{"formula": "orthorhombic CsYCdSe3", "sg": "Cmcm", "xc": "DFT-r2SCAN", "mean atomic volume [Å³ per atom]": 32, "experimental value": "volume 30.91 Å³/atom (153 K, diffraction)"}
{"formula": "monoclinic Ta9Bi", "sg": "C2/m", "case": "spin polarization neglected", "xc": "r2SCAN+rVV10", "density [g/cm3]": 16.06, "cohesive energy [eV atom⁻¹]": 7.71, "N(E_F) [per eV per atom]": 1.021}
{"formula": "(105) tetragonal LaNi2Ge2 surface", "sg": "I4/mmm", "case": "spin polarization neglected", "xc": "r2SCAN+rVV10", "surface energy σ [J m-2]": 1.4}
{"formula": "InAs on +2%-strained AlIn3As4 (cation first)", "xc": "HSE06 with PBE spin-orbit shift and PBE potential alignment", "remark": "positive if it keeps its carrier in the second material", "VBO [eV]": -0.0886, "conduction band offset (CBO) [eV]": -0.321}
{"formula": "monoclinic CuCr2O7", "sg": "C2/c", "case": "neutral oxygen-site vacancy", "xc": "r2SCAN+U", "change in total supercell magnetisation on introducing a vacancy [μ_B]": 2}
{"formula": "monoclinic Cs3ScICl5", "sg": "P21/m", "xc": "r2SCAN+rVV10", "net magnetic moment μ [Bohr magnetons per atom]": 0.0}
{"formula": "trigonal PbBiTcO7", "sg": "P-3", "xc": "r2SCAN+rVV10", "mean atomic volume [Å³ per atom]": 17}
{"formula": "(010) M-type LuTaO4 surface", "case": "against: SiC", "xc": "band alignment (HSE06, as a correction to r2SCAN)", "CBO with respect to cubic SiC (HSE06) [eV]": 1.30, "valence-band discontinuity ΔE_v seen by holes from cubic SiC (HSE06 hybrid functional) [eV]": 2.22, "min(CBO, VBO) relative to cubic SiC (HSE06) [eV]": 1.30}
{"formula": "(111) tetragonal Pd4PtSnP surface", "sg": "P4/mmm", "xc": "learned potential, on a structure that it relaxed and DFT didn't", "MLIP adsorption energy E_ads of C at the MLIP-relaxed geometry [eV]": 2.14, "adsorption energy E_ads of CH3 (structure optimized and energy computed with a machine-learning interatomic potential) [eV]": -0.19, "ΔE_ads(C) − ΔE_ads(CH3) (MLIP energies, MLIP-relaxed geometry) [eV]": 2.33}
{"formula": "crystal of silicon grown at 850 °C with gallium impurities at a density of 10^18.4 cm⁻³", "xc": "Our DFT code (r2SCAN)", "log10 of the hole concentration in cm⁻³": 18.28, "acceptor ionization energy [eV]": 0.0398, "chemical potential excess over saturation [eV]": -0.537}
{"formula": "β-WB", "xc": "DFT-r2SCAN", "formation energy [eV atom⁻¹]": -0.4, "experimental value": "WB (α, tetragonal Bg α-MoB-type, I41/amd): formation enthalpy -63 kJ/mol (298 K)"}
{"formula": "Cd-doped InP (2×10¹⁶ cm⁻³) under +0.6% strain", "xc": "VASP (PBEsol)", "remark": "the next with an even envelope", "ΔE to the next level [meV]": 24.7}